Simulation summary

| Crystal | Space group | Theory | Formation energy [eV/atom] | experimental value |
|---|---|---|---|---|
| cubic CuNi₂Se₄ | Fd-3m | r2SCAN | -0.34 | - |
| hexagonal Sc₆IrP₂ | P-62m | r2SCAN | -1.03 | - |
| tetragonal BaRh₂Sn₂ | I4/mmm | r2SCAN | -0.66 | - |
| monoclinic C₁₆H₂₁NO₂ | P2₁ | r2SCAN+rVV10 | -0.18 | - |
| orthorhombic Ba₂Se₃ | Cmc2₁ | r2SCAN+rVV10 | -1.86 | - |
| Sr5InGa4 | P4/mmm | r2SCAN | -0.42 | - |
| orthorhombic Ca₂PdGa₃ | Fmmm | r2SCAN | -0.64 | - |
| hexagonal Ba₂In₆Ga₃ | P-62m | r2SCAN | -0.40 | - |
| orthorhombic CaMgPt₂Ga₄ | Amm2 | r2SCAN | -0.73 | - |
| orthorhombic LaNiPtAl₅ | Imm2 | r2SCAN | -0.80 | - |
| triclinic C₂₄H₂₀N₄O₄ | P-1 | r2SCAN+rVV10 | -0.18 | - |
| rhombohedral La₂Mg₁₂Ag₅ | R-3m | r2SCAN | -0.16 | - |
| rhombohedral K₂NbTe₃O₁₂ | R-3m | r2SCAN | -1.63 | - |
| orthorhombic Ti₄Mn₃Ga | Pmmm | r2SCAN | -0.22 | - |
| KCuHfTe2S | Cmcm | r2SCAN+rVV10 | -1.07 | - |
| monoclinic Pd₂Au₃Ga₂ | C2/m | r2SCAN | -0.29 | - |
| orthorhombic V₂IrPd | Pmmn | r2SCAN | -0.40 | - |
| Mn2Co4GaSi | R-3m | r2SCAN | -0.36 | - |
| monoclinic Sr₂YReO₆ | P2₁/c | r2SCAN | -2.90 | - |
| monoclinic PuNi₄ | C2/m | r2SCAN | -0.23 | - |
| orthorhombic FeWO₄ | Pbcn | r2SCAN+U | -2.00 | FeWO4 (P2/c): formation enthalpy = -1155 kJ/mol (powder, 298.15 K) |
| tetragonal YRuRhSi₂ | I-4m2 | r2SCAN | -1.11 | - |
| orthorhombic Ti₆NbIr₅ | Immm | r2SCAN | -0.86 | - |
| Y2InN | Cmcm | r2SCAN | -1.22 | - |
| tetragonal SrPdSnSi₂ | I4mm | r2SCAN | -0.47 | - |
| rhombohedral ordered Na₀.₅Li₂.₅Sn₂ | R3m | r2SCAN | -0.27 | - |
| cubic V₂Si₂O₇ | Fd-3m | r2SCAN+U | -2.78 | - |
| tetragonal LaZrAs | P4/nmm | r2SCAN+rVV10 | -1.15 | - |
| CsGdMgS3 | Cmcm | r2SCAN+rVV10 | -1.95 | - |
| Sr2PtSn6 | P-3m1 | r2SCAN | -0.50 | - |
| triclinic Ba₁₃Au₂ | P-1 | r2SCAN | -0.23 | - |
| tetragonal K₄AuO₄ | I4/m | r2SCAN | -1.11 | - |